Calculated properties

Sc6InN7 (#12); MACE-MPA-0 (machine-learned potential); formation energy per atom -1.64 eV per atom
CdBe3F8 (#12); DFT (PBEsol); formation energy per atom -2.71 eV per atom
LaAg3Si2 (P6/mmm); PET-MAD-S 1.6 (machine-learned potential); formation energy per atom -0.10 eV per atom
Zr2Si4C3Ge3 (#156); DFT (PBE) (remark: doubtful: it includes the strain energy of another functional's geometry); formation energy per atom 0.13 eV per atom
ordered Ta1.5Nb0.5C (#11); DFT (r2SCAN); formation energy per atom -0.70 eV per atom
Ag6InPb (#123); DFT (PBEsol); formation energy per atom 0.02 eV per atom
ScYAl2O6 (#146); MACE-MPA-0 (machine-learned potential); formation energy per atom -3.34 eV per atom
In4As3Sb (Pmm2); DFT (PBEsol); formation energy per atom -0.15 eV per atom
Al3P2As (#44); DFT (PBE); formation energy per atom -0.61 eV per atom
NaLiY2S4 (P1), P1 order; DFT (PBEsol) (remark: doubtful: it relaxed to a cell whose proportions differ from the given one's by over 8%); formation energy per atom -1.86 eV per atom
Cu3Ge (#187); r2SCAN+D3(BJ) (remark: doubtful: it includes the strain energy of another functional's geometry); formation energy per atom 0.19 eV per atom
InP3 (#166); DFT (r2SCAN); formation energy per atom -0.14 eV per atom
InGaAs2 (P3m1); DFT (PBE); formation energy per atom -0.26 eV per atom
ordered Hf0.5Ti0.5O2 (#113); AM05; formation energy per atom -3.21 eV per atom; vs experiment: HfTiO4 (orthorhombic alpha-PbO2 type, disordered, Pbcn): formation enthalpy = -2034 kJ/mol (powder, 298 K, oxide-melt solution calorimetry with tabulated oxide enthalpies)
InGaNAs (#160); PET-OMat-S (machine-learned potential); formation energy per atom 0.00 eV per atom
WMo2TaTe8 (#6); DFT (LDA) (remark: doubtful: it includes the strain energy of another functional's geometry); formation energy per atom -0.22 eV per atom
NaHSn2O5 (#8); SCAN (remark: doubtful: it includes the strain energy of another functional's geometry); formation energy per atom -1.57 eV per atom
NbMoN2 (#164); DFT (PBE) (remark: doubtful: it includes the strain energy of another functional's geometry); formation energy per atom -0.71 eV per atom
Pd3Nb2Se8 (#55); DFT (PBEsol); formation energy per atom -0.64 eV per atom
RbBe2BO3F2 (#155); DFT (r2SCAN); formation energy per atom -3.07 eV per atom
Hf3TiAlSi3 (#6); PW91 (remark: doubtful: it includes the strain energy of another functional's geometry); formation energy per atom -0.67 eV per atom
WMo2C3 (#187); DFT (PBE); formation energy per atom -0.20 eV per atom
NbHfSTe3 (#156); rev-vdW-DF2; formation energy per atom -0.77 eV per atom
CuTaO3 (#63); DFT (PBEsol); formation energy per atom -1.96 eV per atom
ordered Ta0.5Nb0.5N (#44); DFT (LDA); formation energy per atom -1.55 eV per atom
SnSiN2O (#9); SevenNet-0+D3(BJ) (machine-learned potential); formation energy per atom -1.02 eV per atom
ordered GaTe0.25Se0.5S0.25 (#160); PBE+D3(BJ); formation energy per atom -0.50 eV per atom
SnBi2Te4 (#166); SevenNet-0 (machine-learned potential) (remark: doubtful: it includes the strain energy of another functional's geometry); formation energy per atom -0.29 eV per atom; vs experiment: formation enthalpy = -170.5 kJ/mol (298 K, EMF)
ZnCuOS (#47); DFT (PBE); formation energy per atom -0.26 eV per atom
ordered Mg0.5Zn2.5PbTe4 (#156); PET-MAD-S 1.6 (machine-learned potential); formation energy per atom -0.54 eV per atom
CdPb4Se5 (I-4m2); PBE+D3(BJ) (remark: doubtful: it includes the strain energy of another functional's geometry); formation energy per atom -0.32 eV per atom
AlBiO4 (#154); MACE-MPA-0 (machine-learned potential); formation energy per atom -1.65 eV per atom